Simulation summary

[LDA] rock salt CaO: mean atomic volume = 13.0 Å3/atom [measured: volume 13.95 Å³/atom (298 K, diffraction)]
[r2SCAN] Sr2MgN6C6O6 (space group R-3): theoretical VBM–CBM gap = 4.80 eV
[PBEsol] AuNi2CdN (space group P4/mmm): frequency of the lowest Γ-point optical mode (negative values denote imaginary frequencies) = 18.88 cm-1
[LDA] EuGe2-type BaSi2, P = 2 GPa: mean atomic volume = 23.2 Å3/atom [measured: BaSi2 (P-3m1) at ambient pressure: volume 25.20 Å³/atom (diffraction)]
[r2SCAN] AlGaAsSb (space group P3m1), -1.2% (0001) biaxial strain: a-axis lattice constant = 4.113 Å, cell length c = 6.914 Å, D_calc = 4.809 g/cm^3, ⟨dNN⟩ = 2.501 Å, shortest center-to-vertex distance in the Sb coordination polyhedron = 2.580 Å, maximum first-shell Sb–neighbour separation r_max = 2.679 Å
[MACE-MPA-0 (machine-learned potential)] TlKRb2I4 (space group P2/m): mean atomic volume = 48.7 Å3/atom
[SCAN] ScRhAu2 (space group P4/mmm): mean atomic volume = 16.2 Å3/atom
[r2SCAN] InGa3P3As (space group R3m): D_calc = 4.602 g/cm^3, ⟨dNN⟩ = 2.406 Å, a-axis lattice constant = 3.962 Å, cell length c = 39.16 Å, ⟨dNN⟩ (As site, 4-fold coordination) = 2.512 Å
[r²SCAN+D3(BJ)-ATM] elpasolite BiAgCs2Cl6, -0.8% (001) biaxial strain (remark: without LO-TO splitting): highest optical phonon frequency at Γ = 287 cm-1 [measured: unstrained BiAgCs2Cl6 (Fm-3m): highest zone-centre phonon 280 cm⁻¹ (single crystal, Raman spectroscopy at 532 nm)]
[MACE-MPA-0 (machine-learned potential)] Al5CoY (space group P4/mmm), [100] axis strained by +3%, remaining dimensions unchanged: strain energy = 9.387 meV atom⁻¹, tension-positive uniaxial stress = 5.659 GPa
[r2SCAN] Mg2CdO3 (space group P3m1): theoretical VBM–CBM gap = 1.52 eV
[PET-OMat-S (machine-learned potential)] MoZrN (space group P4/nmm), +0.5% uniaxial deformation along [110]: strain energy = 0.432 meV atom⁻¹, tension-positive uniaxial stress = 1.990 GPa